DFT results

[r2SCAN] Pt3Nd7 in P6_3mc (remark: 4f levels left out): calculated band gap = 0.00 eV
[r2SCAN+U] CrPdLiO4 in Imma: calculated band gap = 1.03 eV
[r2SCAN] CuCoZr4 in P4/mmm: calculated band gap = 0.00 eV
[r2SCAN] Pd2CaAs2 in P4/mmm: calculated band gap = 0.00 eV [experimental value: Pd2CaAs2 (I4/mmm): band gap = 0 eV (a metal, no gap)]
[HSE06] ordered Mg0.5Hg0.5S in P3m1: calculated band gap = 1.76 eV
[HSE06] C6H5NO2S3 in P2_1/c: calculated band gap = 3.73 eV
[r2SCAN+rVV10] LaRh4Bi12 in Im-3: calculated band gap = 0.00 eV
[HSE06] K5Rb2O2Br3 in I4/mmm: calculated band gap = 2.15 eV
[r2SCAN+rVV10] ordered Rb0.25K0.75TlBr2 in R-3m: calculated band gap = 3.53 eV
[HSE06] SnRu5Y2Si2 in P4/mbm: calculated band gap = 0.00 eV
[GW (G₀W₀@r2SCAN)] BeLiAs in P4/nmm: calculated band gap = 2.07 eV
[HSE06] CrAlNiO4 in P4_122: calculated band gap = 4.95 eV
[r2SCAN] Zn5Ru in Cmmm: calculated band gap = 0.00 eV
[HSE06] TiFeBiPbO6 in Imm2: calculated band gap = 2.80 eV
[r2SCAN+U] CrK2FrO4 in I-42m: calculated band gap = 0.45 eV
[HSE06] Cs3CoCl5 in I4/mcm: calculated band gap = 4.64 eV